First-principles data

Calculations on Ca1 La1 Mn1 Nb1 O6 (P2_1) with r2SCAN+U yield a volumetric mass density of 5.47 g cm⁻³ and a decomposition energy (negative if stable) of -20 meV/atom.
Calculations on Mn1 P1 Ti1 (Pnma) with r2SCAN meta-GGA yield a volumetric mass density of 5.73 g cm⁻³, a decomposition energy (negative if stable) of -90 meV/atom, an E_coh per atom of 4.83 eV atom⁻¹ and a density of states at the Fermi level of 0.21 per eV per atom.
In experiments on SiO2 (P41212), the volume is 14.35 Å³/atom (diffraction). With r2SCAN meta-GGA, we obtain for α-cristobalite SiO2 a volume per atom of 14.3 A^3/atom.
Calculations on C1 Co1 Lu1 (P4/mmm) with r2SCAN meta-GGA yield a bulk modulus of 146 GPa.
Calculations on As2 La1 Ti1 (P-3m1) with r2SCAN+rVV10 yield a total magnetic moment per atom of 0.00 μ_B/atom.
Calculations on antifluorite Be2C with r2SCAN+rVV10 yield a bulk modulus of 208 GPa.
Calculations on BeSc2GaZrN5 (P3m1) with r2SCAN meta-GGA yield a bulk modulus of 206 GPa.
With r2SCAN meta-GGA, we obtain for an Au1 Rb1(111) slab (Cmcm) a surface formation energy of 0.20 J m⁻².
Calculations on Nb4P3N (C2/m) with r2SCAN+rVV10 yield a volume per atom of 14.8 A^3/atom.
With r2SCAN meta-GGA, we obtain for Fe2 Ir1 Ni2 (P2/m) a formation energy from the elements of -0.11 eV atom⁻¹.
With r2SCAN meta-GGA, we obtain for Au2 Bi2 Ca1 Ce1 Eu1 O12 Y1 (P1) a volume per atom of 14.4 A^3/atom.
Calculations on ordered InSe0.5S0.5 (P3m1) with optB86b-vdW yield a volumetric mass density of 4.36 g cm⁻³ and a decomposition energy (negative if stable) of 122 meV/atom.
Calculations on LiCuMn3Se4 (P-43m) with HSE06 hybrid DFT yield a calculated energy band gap of 2.99 eV.
With r2SCAN+rVV10, we obtain for Zr2CO6 (P-1) a calculated energy band gap of 4.25 eV.
Calculations on PtRh3Te8 (P-3m1) with r2SCAN meta-GGA yield a bulk modulus of 50 GPa.
Calculations on MgNi3O6 (Cmmm) with HSE06 hybrid DFT yield a calculated direct gap Eg^dir of 1.10 eV.
Calculations on Mn3AlB (P63/mmc) with r2SCAN meta-GGA yield a max. atomic moment of 2.92 μB, a magnetization of 1.72 T, an absolute value of the spin polarization at EF of 3 % and a FM stabilisation energy against the most favourable competing order of 33 meV per magnetic atom.
With r2SCAN meta-GGA, we obtain for N2 Ta3 (P6_3/mcm) a volumetric mass density of 15.41 g cm⁻³, a decomposition energy (negative if stable) of 104 meV/atom, an E_coh per atom of 7.75 eV atom⁻¹ and a density of states at the Fermi level of 0.50 per eV per atom.
With r2SCAN meta-GGA, we obtain for As1 Pt1 Sr1 (P6_3/mmc) a formation energy from the elements of -1.15 eV atom⁻¹.
Calculations on B3 H11 Li2 (P1) with r2SCAN meta-GGA yield a bulk modulus of 13 GPa.
With r2SCAN meta-GGA, we obtain for B6 K2 O1 Si2 (R-3m) a formation energy from the elements of -0.49 eV atom⁻¹.
With r2SCAN meta-GGA, we obtain for ordered Hf4.5Zr2.5GeO16 (P-42m) a modulus of rigidity of 76 GPa and a Young's modulus of 203 GPa.
With GW (G0W0 from r2SCAN), we obtain for perovskite SrHfS3 (Pnma) (start: r²SCAN) a calculated energy band gap of 1.92 eV.
With DFT (PBEsol), we obtain for C9 Ga9 Mn12 Nb4 Zr2 (C2/m) (remark: the magnetic order is undecided) a max. atomic moment of 0.61 μB, a magnetization of 0.00 T, an absolute value of the spin polarization at EF of 0.00 % and a FM stabilisation energy against the most favourable competing order of -2 meV per magnetic atom.
With r2SCAN meta-GGA, we obtain for an As1 Li1 Mn1(001) slab (P4/nmm) a surface formation energy of 0.39 J m⁻².
Calculations on Mo2O3 (P4/mbm) with r2SCAN meta-GGA yield a total magnetic moment per atom of 0.00 μ_B/atom.
Calculations on Cr1 Ni1 Si4 Y2 (Pmmn) with r2SCAN meta-GGA yield a total magnetic moment per atom of 0.00 μ_B/atom.
Calculations on Ba1 F5 Tl1 (Pnma) with HSE06 hybrid DFT yield a calculated energy band gap of 4.63 eV.
In experiments on Al2 Ni1 O4 (Fd-3m), the formation enthalpy is -459.25 kcal/mol (298 K). With r2SCAN+U+rVV10, we obtain for Al2 Ni1 O4 (R-3m) a formation energy from the elements of -2.59 eV atom⁻¹.
With r2SCAN meta-GGA, we obtain for Ga1 N5 Y4 (Pca2_1) a formation energy from the elements of -1.62 eV atom⁻¹.
With r2SCAN meta-GGA, we obtain for Co3 Ge1 (Cmcm) a formation energy from the elements of 0.01 eV atom⁻¹.
Calculations on the (112) surface of Co2Be (I4/mcm) with r2SCAN meta-GGA yield a surface formation energy of 2.57 J m⁻².